Simulation summary

Crystal; Space group; System; Theory; Remark; Calculated smallest direct gap [eV]; experimental value
Cu₇InO₄; No. 12; -; HSE06+D3(BJ); -; 1.342; -
Ge₂SiN₄; No. 9; at p = 4 GPa; HSE06@PBE; -; 4.439; -
GaAl₃N₄; No. 221; at p = 3 GPa; PBE; -; 2.131; Al0.75Ga0.25N (alloy, wurtzite, P63mc): band gap 5.25 eV (film, 300 K, deep-UV photoluminescence)
Pb2BiTaO6; Pmm2; -; PBE0@PBE; -; 3.325; -
lonsdaleite (C); -; -; HSE06; -; 6.354; C (diamond, Fd-3m): smallest direct gap 7.3 eV (298 K)
ZrHfO₄; No. 166; at p = 8 GPa; PBE0@PBE; -; 6.459; -
MoWSe₂Te₂; No. 156; -; HSEsol; -; 1.541; -
Rb₂S₃; No. 36; -; HSE06@PBE; -; 2.379; -
AlGa₃N₄; No. 8; ε_[001] = -1.2%, uniaxial; HSE06@PBE; -; 3.741; AlGa3N4 (alloy, P63mc): band gap 3.95 eV (film, 106 nm, 300 K, spectroscopic ellipsometry)
ZrS₂; No. 29; -; HSE06@PBE; -; 2.218; -
HfSi2N4; Cc; -; PBE; -; 2.017; -
2H-CuAlO2; P63/mmc; -; GW (G₀W₀@PBE); -; 3.017; -
SnHfSr₂O₆; No. 123; at p = 4 GPa; PBE; -; 3.121; -
brownmillerite-type In₂Sr₂O₅; -; ε_[100] = +1.6%, uniaxial; HSE06@PBE; -; 2.234; -
Sn₃GeSi₂N₈; No. 6; -; HSE06@PBE; -; 2.719; -
Cd2BeS2Se; P3m1; -; PBE+D3(BJ); -; 1.004; -
SnHgCdSe₄; No. 82; -; PBE0; -; 1.793; -
Mo₂SeTe₃; No. 156; +1.5% (0001) biaxial strain; PBEsol; -; 0.797; -
Li4AgCuAs2; R3m; -; HSE06; -; 0.686; -
ZrPb₂GeN₄; No. 8; -3% (100) biaxial strain; HSE06@PBE; -; 2.806; -
Ge₂Sc₂STe₄; No. 160; -; rev-vdW-DF2; doubtful: the gap is so narrow that the bands may be crossed or inverted; 0.620; -
wurtzite ZnSe; -; -1% (0001) biaxial strain; LDA; -; 0.940; unstrained ZnSe (wurtzite, P63mc): band gap 2.8 eV (300 K, direct)
Ta3SbN4O4; Cm; -; rSCAN; -; 2.849; -
AlYN₂; No. 12; -; HSE06@PBE; -; 3.093; -